First-principles data

## Sr2PdH4 [I4/mmm], lattice fixed to that of Ca2PdH4
PET-MAD-S 1.6 (machine-learned potential) results
remark: without LO-TO splitting
maximum zone-center phonon frequency (no LO-TO splitting): 1817 cm^-1

## NaKHgTe [F-43m]
DFT (r2SCAN) results
calculated energy band gap: 1.79 eV

## cubic perovskite PbMoO3 [Pm-3m]
DFT (r2SCAN) results
lattice parameter a: 3.995 angstrom
crystallographic density Dx: 9.148 g/cm3
mean nearest-neighbor separation: 2.163 angstrom
mean Pb–neighbor distance (12 nearest neighbors): 2.825 angstrom
experiment: a = 3.999 Å (neutron powder diffraction at room temperature)

## Ba2IrAgC [P4/mmm]
optB88-vdW results
remark: doubtful: it includes the strain energy of another functional's geometry
heat of formation: -0.29 eV/atom